First-principles data

orthorhombic NbRh5 (space group Cmmm), -0.8% equibiaxial strain in (010) by MACE-MPA-0 (machine-learned potential) => energy relative to the unstrained cell 2.289 meV/atom, mean in-plane stress, positive in tension -3.157 GPa
tetragonal BaSrCo4P8 (space group P4/mmm), +2% equibiaxial strain in (001) by LDA => volume 16.7 Å³/atom
orthorhombic PbCdTe2 (space group Amm2) by rev-vdW-DF2 => formation energy -0.23 eV/atom
tetragonal Zr5Se4 (space group I4/m) by HISS => volume 21.9 Å³/atom
orthorhombic BaAu (space group Pnma), +0.75% axial strain in the [010] direction by PBEsol => volume 31.7 Å³/atom [lab value: unstrained BaAu (Pnma): volume 32.83 Å³/atom (diffraction)]
tetragonal TiRhPtZn (space group I-4m2) by AM05 => density of states within about 0.4 eV of the Fermi level 0.590 states/eV per atom
rhombohedral HgPbSeTe (space group R3m) by LDA (remark: without LO-TO splitting) => highest zone-center phonon 157 cm-1
orthorhombic Ta3W2Nb3 (space group Imm2), P = 8 GPa by SCAN => density of states within about 0.2 eV of the Fermi level 0.992 states/eV per atom